DFT results

DFT-PBEsol run on hcp Al (space group P63/mmc), (0001) surface, 11.7 Å film finished: mean distance to the nearest neighbour = 2.844 Å, distance between the film's outermost nuclei = 9.482 Å, shortest distance between two atoms = 2.844 Å
DFT (LDA) run on lutetium diboride (LuB2), (11-20)-oriented slab, about 10 Å thick, with Y for the outermost Lu finished: density of states within about 0.2 eV of the Fermi level = 0.444 states/eV per atom
PBE+D3 run on strontium hydride bromide (SrHBr) (space group P4/nmm), (100) surface plane, 8.4 Å film finished: electron affinity = 1.75 eV
DFT-r2SCAN run on indium monotelluride (InTe) (space group I4/mcm), (101) surface plane, 5.4 Å film finished: ionization potential = 4.77 eV
DFT-PBE run on AuAg2 (space group P-3m1) finished: density of states within about 0.2 eV of the Fermi level = 0.276 states/eV per atom, mean Fermi velocity = 12.84 10⁵ m/s
revPBE run on 3R-TaS2 (space group R3m), sheet, 4 layers finished: density of states within about 0.2 eV of the Fermi level = 0.719 states/eV per atom
DFT (LDA) run on (11-20) wurtzite aluminum nitride surface (space group P6_3mc), 9.3 Å film finished: calculated band gap = 3.10 eV [lab value: bulk AlN (2H, P63mc): band gap 6.2 eV (direct)]
PET-OMat-S (machine-learned potential) run on Cu1 Ni1 (space group P4/mmm) finished: formation energy = 0.01 eV/atom
DFT-PBEsol run on ZrTiP2Cl2, Ga substituting for Ti in a sheet, 1 in 6 (remark: doubtful) finished: ionization potential = 5.96 eV
DFT-PBEsol run on NiAl3 (space group C2/m), (010) surface, 6.9 Å film finished: density of states within about 0.2 eV of the Fermi level = 0.478 states/eV per atom
Stillinger-Weber (force field) run on Mo1 S4 Se4 W3, 2D sheet (remark: doubtful: the cell and its end members may not have kept one structure) finished: energy of mixing from WSSe and MoSSe as such sheets = 0.050 meV/atom
DFT-r2SCAN run on (001) Ag1 Cu2 Sn1 surface (space group Cmcm), 11.0 Å film finished: work function = 4.50 eV
HSE06@PBE run on (100) Ge1 Si1 surface (space group Pmma), 15.8 Å film, hydrogen-capped finished: calculated smallest direct gap = 1.543 eV
HSE06@PBE run on (001) anatase-type zirconium dioxide surface, 8.0 Å film finished: calculated smallest direct gap = 5.413 eV [lab value: bulk ZrO2 (monoclinic, P21/c): smallest direct gap 5.3 eV (electron energy loss spectroscopy)]
r2SCAN+D3(BJ) run on S1 Se1 Zr1 (space group P3m1) finished: electron effective mass = 0.62 m_e
WC run on BNbO4 (space group I41/amd) finished: formation energy = -2.75 eV/atom
DFT-PBE run on Co1 Fe2 Pd1 (space group P4/mmm) finished: density of states within about 0.2 eV of the Fermi level = 0.670 states/eV per atom, mean Fermi velocity = 3.405 10⁵ m/s, spin polarisation near the Fermi level = -57.36 %, largest spin moment on one atom = 2.938 μB, shear modulus (Hill average) = 71.50 GPa, Young's modulus (Hill average) = 188.0 GPa
DFT-r2SCAN run on (100) C1 Ge1 Si2 surface (space group Pmn2_1), 8.6 Å film finished: ionization potential = 4.96 eV
PET-OMat-S (machine-learned potential) run on (110) zinc-blende gallium phosphide surface (space group F-43m), 11.7 Å film finished: surface energy = 0.75 J/m2 [lab value: surface energy 1.9 J/m² (zinc-blende, (110) face)]
DFT-PBE run on (10-10) K2 O7 Pb2 Si2 surface (space group P-3), 5.0 Å film finished: electron affinity = 1.53 eV
MACE-MPA-0 (machine-learned potential) run on Ta2WSi6 (space group C222) finished: volume = 14.1 Å³/atom
DFT-PBEsol run on Ba2TaSnO6 (space group P4/mmm) finished: density of states within about 0.4 eV of the Fermi level = 0.156 states/eV per atom
DFT-r2SCAN run on (100) theta-Al2Cu surface (space group I4/mcm), 15.2 Å film finished: density of states within about 0.2 eV of the Fermi level = 0.346 states/eV per atom
MACE-MPA-0 (machine-learned potential) run on Cd1 Mg2 O4 Zn1 (space group P3m1), neutral missing zinc atom (v_{Zn}), 32-atom cell, from the pure elements finished: formation energy = 4.68 eV